DFT results

formula  symmetry  system  expt.  method  remark  calculated energy band gap [eV]
strontium titanate  Amm2, No. 38  lattice fixed to that of BaTiO3  unstrained SrTiO3 (Pm-3m): band gap 3.2 eV (bulk)  PBEsol+U  doubtful  2.04
yttrium lutetium oxide (YLuO3)  P3m1, No. 156  ε_[0001] = +0.8%, uniaxial  -  HSE06@PBE  -  6.19
L12 Au3Cu  -  -  band gap 0 eV (ordered L1_2, metallic, no gap)  PBEsol  -  0.00
CsTlP2S6  Imm2, No. 44  -2.4% equibiaxial strain in (100)  -  GLLB-SC  -  3.25
zinc copper rhodium oxide (ZnCuRh4O8)  F-43m, No. 216  -3.6% equibiaxial strain in (111)  -  PBE  -  0.00
potassium fluoride  Fm-3m, No. 225  biaxially strained by +2.4% in the (001) plane, cell otherwise fixed  unstrained KF (Fm-3m): band gap 10.9 eV  PBEsol+D3(BJ)  -  6.11
Hf3Si3N8  R-3m, No. 166  -  -  rSCAN  doubtful: so small a gap may close between the k-points  0.03
wurtzite magnesium oxide  P63mc, No. 186  -  MgO (phase not stated): band gap 7.8 eV (bulk value, approximate)  B3LYP  -  5.59
PbSnO2Se  I4mm  on the lattice of PbSnO2S  -  PBEsol  -  0.00
ordered InSb0.25As0.75  P3m1, No. 156  -  -  TPSS  -  0.00
ScB2N3  P63/mcm, No. 193  lattice fixed to that of AlB2N3  -  HSE06  -  1.65
ordered GeS0.5Se0.5  -  2D form  -  HSE06  -  1.86
carbon  R-3, No. 148  -  C (diamond, Fd-3m): band gap 5.45 eV (undoped)  HSE06@PBE  -  4.67
GeSiN2O  Cm, No. 8  -  -  HSEsol  -  4.81
indium aluminum antimonide (In2AlSb3)  P3m1, No. 156  -  -  HSE06@PBE  -  0.73
copper antimony disulfide  R-3m, No. 166  lattice fixed to that of CuSbSe2  unstrained CuSbS2 (Pnma): band gap 1.4 eV (powder, diffuse reflectance)  PBEsol+SOC  -  0.00
calcium cadmium phosphide (CaCd2P2)  P-3m1, No. 164  ε_[11-20] = +1.6%, uniaxial  unstrained CaCd2P2 (P-3m1): band gap 1.58 eV (powder, photoluminescence)  rSCAN  -  1.19
ordered Mg0.5Cd0.5Te  R3m, No. 160  -  -  HSE06@PBE  -  2.10
scandium yttrium aluminum oxide (ScYAl2O6)  P-3m1, No. 164  -  -  PBEsol  -  3.72
MoSnSSe3  -  sheet  -  HSE06  -  0.00
BaFe2P2O8  P-1, No. 2  -  BaFe2P2O8 (R-3): optical gap 1.5 eV (optical spectroscopy)  PBE  doubtful: the gap is so narrow that the bands may be crossed or inverted  0.07
YSc3Ga3N7  R3m  -  -  WC  -  0.64
SbTaC2  -  2D form  -  rev-vdW-DF2  -  1.22
ordered Ge0.5Si0.5O2  P21/c, No. 14  ε_[010] = +1%, uniaxial  -  HSE06@PBE  -  4.93